Crystal; Symmetry; System; Functional; Remark; Enthalpy of formation [eV/atom]; experimental value
hexagonal PrPtPdIn; P63mc, hexagonal; -; GGA-PBEsol; -; -0.8; -
Ba2Li2STeF2; P4mm; -; r2SCAN meta-GGA; -; -2.7; -
orthorhombic Ba3SrSn2O8; Amm2, orthorhombic; -; r2SCAN meta-GGA; -; -2.6; -
orthorhombic Ru5CoAl6; Cmmm, orthorhombic; -; PET-OMat-S (machine-learned potential); -; -0.6; -
Mg4SSe3; Pmn21; -; MS0; doubtful: it includes the strain energy of another functional's geometry; -1.4; -
MgP2O6; P-31m; -; MACE-MPA-0 (machine-learned potential); -; -2.3; -
orthorhombic Ta2Nb3Pd; Cmmm, orthorhombic; -; optB88-vdW; doubtful: it includes the strain energy of another functional's geometry; -0.1; -
RbUF6; R-3; -; r2SCAN meta-GGA; -; -3.7; RbUF6 (C2/m): formation enthalpy = -2720 kJ/mol (298.15 K, solution calorimetry)
rhombohedral MgCd2ZnTe4; R3m, rhombohedral; ordered R3m structure with 30% unlike-atom pairs; GGA-PBEsol; -; -0.5; -
monoclinic LiMgSc8Au2Zn4; P2/m, monoclinic; -; GGA-PBEsol; -; -0.4; -
Ti2VSi2; P4/mbm; -; SCAN+rVV10; doubtful: it includes the strain energy of another functional's geometry; -0.7; -
Au6CdAs; Pmm2; -; PET-OMat-S (machine-learned potential); -; 0.0; -